Computed values

Ga₅P₂As₂Sb in R3m, #160, pressurized to 6 GPa | GFN1-xTB (tight binding) | cell volume per atom 22.4 Å^3/atom
intermetallic SrAl in Cmcm, #63 | PET-MAD-S 1.6 (machine-learned potential) | cell volume per atom 33.5 Å^3/atom
Ti₅MoC₃N₃ in P3m1, #156 | HSE06 | cell volume per atom 9.7 Å^3/atom
Ag2AuTlTiTe4 in P-42m | optB88-vdW | cell volume per atom 34.3 Å^3/atom
intermetallic NbIrCo in P6₃/mmc, #194, pressurized to 4 GPa | r²SCAN | cell volume per atom 13.6 Å^3/atom
zirconium niobium nitride ZrNbN₂ in P4/mmm, #123 | revTPSS | cell volume per atom 11.3 Å^3/atom
Ag₄Cl₃Br in I4̄2m, #121, ε_[001] = +0.75%, uniaxial | r²SCAN | cell volume per atom 27.7 Å^3/atom
L10 IrMn in P4/mmm, #123 | LDA | cell volume per atom 12.3 Å^3/atom; vs experimental value: volume 13.53 Å³/atom (diffraction)
wurtzite BAs, pressurized to 8 GPa | r²SCAN-L | cell volume per atom 13.1 Å^3/atom; vs experimental value: BAs (F-43m) at ambient pressure: volume 13.63 Å³/atom (diffraction)
RbMoTeO₆ in P312, #149 | r²SCAN | cell volume per atom 16.9 Å^3/atom
NbRh3 in Pm-3m, -2% biaxial strain in the (111) plane | r²SCAN+SOC | cell volume per atom 14.0 Å^3/atom; vs experimental value: unstrained NbRh3 (Pm-3m): volume 14.43 Å³/atom (diffraction)
niobium nitride NbN in I4₁md, #109, +2.4% (001) biaxial strain | r²SCAN | cell volume per atom 11.3 Å^3/atom; vs experimental value: unstrained NbN (Fm-3m): volume 10.52 Å³/atom (diffraction)